DFT results

formula & space group & system & functional & remark & result & measured \\
\hline
In2Ga4As5Sb & Pm & - & DFT (r2SCAN) & - & lattice parameter along the a axis 7.242 Å; lattice parameter b 4.155 Å; c-axis length 10.22 Å & - \\
YWO4 & C2/c & - & DFT (r2SCAN) & - & lattice parameter along the a axis 6.758 Å; lattice parameter b 10.99 Å; c-axis length 5.037 Å & - \\
CsAgF3 & I4/mcm & oxygen on the fluorine site (5-fold site), dopant: O, 16.7% & DFT (r2SCAN) & doubtful & lattice parameter along the a axis 6.181 Å; c-axis length 9.166 Å & - \\
NpOs2Si2 & I4/mmm & Pt substituting for Os, 1 in 10 & DFT (PBEsol) & - & lattice parameter along the a axis 4.102 Å; c-axis length 9.675 Å; avg. dopant–NN distance (4 neighbors) 2.424 Å; relative change in mean atomic volume 0.237 % & - \\
SiSn & Fmmm & - & DFT (r2SCAN) & - & lattice parameter along the a axis 4.170 Å; lattice parameter b 9.960 Å; c-axis length 10.98 Å & - \\
Hf2Ru6C & Fm-3m & - & DFT (r2SCAN) & - & lattice parameter along the a axis 7.966 Å & - \\
ThCoSb & F-43m & - & DFT (r2SCAN) & - & lattice parameter along the a axis 6.500 Å & - \\
baddeleyite titania & - & germanium on the oxygen site (3-fold site), dopant: Ge, 12.5% & DFT (r2SCAN) & - & lattice parameter along the a axis 5.214 Å; lattice parameter b 5.243 Å; c-axis length 5.343 Å; avg. dopant–NN distance (3 neighbors) 2.175 Å; relative change in mean atomic volume 13.07 % & - \\
Cd8Se5Te3 & P3m1 & bromine on the tellurium site (site 1 of 3), sublattice concentration 1/9 & DFT (r2SCAN) & - & lattice parameter along the a axis 4.462 Å; c-axis length 29.07 Å; avg. dopant–NN distance (4 neighbors) 2.944 Å; relative change in mean atomic volume 0.501 % & - \\
MgPb4S2Se3 & Cm & indium on the lead site (site 4 of 4), sublattice concentration 1/12 & DFT (r2SCAN) & - & lattice parameter along the a axis 7.234 Å; lattice parameter b 4.177 Å; c-axis length 17.54 Å; avg. dopant–NN distance (6 neighbors) 2.928 Å; relative change in mean atomic volume -0.993 % & - \\
Pb2VO2F5 & P-1 & - & hybrid DFT (HSE06) & - & lattice parameter along the a axis 5.857 Å; lattice parameter b 7.362 Å; c-axis length 8.259 Å & a = 5.668, b = 7.349, c = 8.315 Å (single crystal, 100 K, single-crystal X-ray diffraction, on the paper's own axes) \\
GaAlAsSb & Pmm2 & - & hybrid DFT (HSE06) & - & lattice parameter along the a axis 4.189 Å; lattice parameter b 4.193 Å; c-axis length 11.78 Å; density 4.710 g cm⁻³; mean NN distance 2.545 Å; minimum atomic pair distance r_min 2.493 Å & - \\
Ru2B3 & P6_3/mmc & iron on the ruthenium site, sublattice concentration 1/16 & DFT (r2SCAN) & - & lattice parameter along the a axis 2.901 Å; c-axis length 12.71 Å; avg. dopant–NN distance (7 neighbors) 2.117 Å; relative change in mean atomic volume -0.990 % & - \\
Mg2Pd9In & P4/mmm & silver on the indium site, sublattice concentration 1/4 & DFT (r2SCAN) & - & lattice parameter along the a axis 3.947 Å; c-axis length 11.88 Å; avg. dopant–NN distance (12 neighbors) 2.817 Å; relative change in mean atomic volume -0.314 % & - \\
hcp barium metal & P6_3/mmc & - & DFT (PBEsol) & - & lattice parameter along the a axis 4.336 Å; c-axis length 7.080 Å; density 3.956 g cm⁻³; mean NN distance 4.336 Å; minimum atomic pair distance r_min 4.336 Å & Ba (bcc (A2), Im-3m): density 3.61 g/cm³ (298 K) \\
KLaSiS4 & P2_1 & - & DFT (r2SCAN) & - & lattice parameter along the a axis 6.623 Å; lattice parameter b 6.684 Å; c-axis length 8.703 Å & - \\
Ba3SiO & Imma & nitrogen on the silicon site, sublattice concentration 1/6 & DFT (r2SCAN) & - & lattice parameter along the a axis 7.638 Å; lattice parameter b 10.65 Å; c-axis length 7.365 Å; avg. dopant–NN distance (5 neighbors) 2.796 Å; relative change in mean atomic volume -2.942 % & - \\
pyrite-type lead(IV) oxide & - & ruthenium on the lead site, sublattice concentration 1/8 & DFT (r2SCAN) & - & lattice parameter along the a axis 5.325 Å; avg. dopant–NN distance (6 neighbors) 1.989 Å; relative change in mean atomic volume -2.323 % & - \\
Li2Ba2ZrS5 & C2/m & zinc on the lithium site, sublattice concentration 1/6 & DFT (r2SCAN) & - & lattice parameter along the a axis 13.64 Å; lattice parameter b 4.016 Å; c-axis length 9.652 Å; avg. dopant–NN distance (4 neighbors) 2.343 Å; relative change in mean atomic volume -0.445 % & - \\
strontium digermanide & Pnma & calcium on the strontium site (9-fold site), sublattice concentration 1/8 & DFT (r2SCAN) & - & lattice parameter along the a axis 8.701 Å; lattice parameter b 6.564 Å; c-axis length 11.19 Å; avg. dopant–NN distance (9 neighbors) 3.271 Å; relative change in mean atomic volume -1.690 % & - \\
GaAl6NP6 & Cm & - & DFT (r2SCAN) & - & lattice parameter along the a axis 16.25 Å; lattice parameter b 3.762 Å; c-axis length 9.207 Å & - \\
TaRu2RhAl2 & P4mm & - & DFT (r2SCAN) & - & lattice parameter along the a axis 3.088 Å; c-axis length 8.979 Å; density 10.47 g cm⁻³; mean NN distance 2.616 Å; mean interatomic distance between tantalum and its 14 nearest neighbouring atoms 2.852 Å & - \\
Mn2CoNi & I-4m2 & iron on the manganese site (site 1 of 2), sublattice concentration 1/16 & DFT (PBEsol) & doubtful & lattice parameter along the a axis 3.479 Å; c-axis length 7.074 Å; avg. dopant–NN distance (12 neighbors) 2.467 Å; relative change in mean atomic volume -0.112 % & - \\
YCu6O8Cl & Fm-3m & Ni substituting for Cu, 1 in 12 & DFT (r2SCAN) & - & lattice parameter along the a axis 9.154 Å; avg. dopant–NN distance (4 neighbors) 1.856 Å; relative change in mean atomic volume -0.550 % & - \\